Calculated properties

formula, space group, case, expt., functional, remark, mean atomic volume [Å^3/atom]
CsErS₂, No. 166, under biaxial strain of -2.4% in the (0001) plane, -, GGA-PBEsol, -, 26.8
Mg₂HfIn, No. 123, -, -, PET-OMat-S (machine-learned potential), -, 21.3
Cs₂MgCl₄, No. 139, -, Cs2MgCl4 (Pnma): volume = 34.72 Å³/atom (diffraction), GGA-PBEsol, -, 30.5
BaCuSn₃, No. 107, under biaxial strain of +0.5% in the (100) plane, -, r²SCAN, -, 27.0
1T-palladium ditelluride, -, -, "volume = 23.90 Å³/atom (113 K, diffraction)", GGA-PBEsol, -, 23.9
Ti₄CO, No. 10, -, -, MS0, -, 12.6
MgScAu₂Si₂, No. 187, -, -, MACE-MPA-0 (machine-learned potential), -, 17.7
Ti3Mn2Fe, P4/mmm, -1.5% biaxial strain in the (001) plane, -, r²SCAN, doubtful, 13.2